DFT results

compound; symmetry; system; functional; remark; result; expt.
Sr2MgH6; #164; -; TASK; -; "threshold energy for strong absorption (10 per micrometer) 5.160 eV; R at 589 nm 9.482 %; index of refraction n for 589 nm light 1.890; absorption index k at 589 nm 0.000; index of refraction n for 193 nm light 2.419; absorption index k at 193 nm 1.043"; -
Pb3CdSnTe5; #8; indium atom occupying a lead lattice site (site 2 of 3), 1 in 9; GGA-PBEsol; -; "cell parameter a 7.729 angstrom; lattice constant b 4.456 angstrom; lattice parameter c 18.38 angstrom; ⟨d⟩ from the doped site to its 6 NNs 3.122 angstrom; lattice volume change on a per-atom basis -0.871 %"; -
Zr3S5Te; P31m; sheet, 2 layers; HSE06+D3; -; electron affinity 4.98 eV; -
Cs2SiS3; #12; neutral sulfur on the silicon site, 36-atom cell, from the pure elements; r2SCAN+rVV10; -; ΔE_f 3.95 eV; -
SrPtIn(10-10); #189; 19.7 Å film; GGA-PBEsol; -; E_surf 0.86 J m-2; -
Rb2Hg3Sn2S8; P-1; -; r²SCAN; -; effective mass of electrons 0.32 m_0; -
TiCoGe; #157; ruthenium atom occupying a germanium lattice site (next to 3 Co and 6 Ti), 1 in 9; GGA-PBEsol; doubtful: it relaxed to a cell whose proportions differ from the given one's by over 8%; substitution energy 2.14 eV; -
La2Zr2O5Te2; #139; -; r²SCAN; -; "calculated maximum bandgap in the neighbourhood of the Fermi energy 1.279 eV; calculated E_LUMO − E_HOMO 1.279 eV"; -
La2RhSe; R-3m; (11-20) surface, 6.2 Å film; AM05; -; density of states within about 0.2 eV of the Fermi energy 0.939 states/eV per atom; -
CuPSe(001); #62; 10.7 Å film; r2SCAN+SOC; -; work function 5.20 eV; -
HfAg3; P4/nmm; -; GGA-PBEsol; -; V/N 17.9 Å³/atom; -
VNbMo2O10; #99; neutral carbon interstitial defect, 28-atom cell; HISS; -; "net spin magnetic moment per cell 2 μB; maximum atom-resolved spin moment 0.774 μB"; -
HfIrAl2; Cmcm; -; HSEsol; -; density of states within about 0.4 eV of the Fermi energy 0.344 states/eV per atom; -
CdZnSeTe; Pmn21; Ga substituting for Zn, 12.5% Ga; LDA; doubtful; calculated maximum bandgap in the neighbourhood of the Fermi energy 0.303 eV; -
Zr4ZnGaC2; P-6m2; (11-20) surface, 6.6 Å film; GGA-PBEsol; -; E_surf 1.93 J m-2; -
TiHf2C2N; #156; phosphorus atom occupying a carbon lattice site (next to 3 Hf and 3 Ti), 1 in 8; PBEsol+DMFT; -; "maximum long-time d-shell magnetic moment in the paramagnetic phase 0.097 μB; highest instantaneous on-site magnetic moment of the d electrons 1.507 μB"; -
Cs2PtHgBr6(100); #139; 15.6 Å film; SCAN+rVV10; -; electron affinity 4.60 eV; -
corundum-type V2O3; R-3c; Zr substituting for V, 1 in 16; r2SCAN+rVV10; -; "density of states within about 0.4 eV of the Fermi energy 0.443 states/eV per atom; spin polarization around the Fermi energy 99.14 %; net spin magnetic moment per cell 31 μB; maximum atom-resolved spin moment 1.717 μB"; -
Cu2C3S3; #2; palladium atom occupying a copper lattice site (site 3 of 3), 1 in 8; HSE06; doubtful: it relaxed to a cell whose proportions differ from the given one's by over 8%; substitution energy -0.26 eV; -
Na2MoCl2F4; #12; -; HSE06; -; calculated band gap E_g 2.45 eV; -
pyrite-type lead dioxide; -; -; r2SCAN+rVV10; -; V/N 12.8 Å³/atom; PbO2 (P42/mnm): volume 13.88 Å³/atom (diffraction)
In3GaPAs3; P3m1; -; HISS; -; calculated smallest valence-to-conduction band gap at the same k-point 0.831 eV; -
MgHfSb; #129; -; HSE06; -; calculated band gap E_g 0.00 eV; -
double perovskite Sr2CoNbO6; #225; rubidium atom occupying a strontium lattice site, 1 in 8; HSE06; doubtful: the cells may be in different spin or electronic states, so their differences needn't come from the stated change; "calculated maximum bandgap in the neighbourhood of the Fermi energy 0.801 eV; calculated E_LUMO − E_HOMO 0.000 eV; net spin magnetic moment per cell 7 μB"; -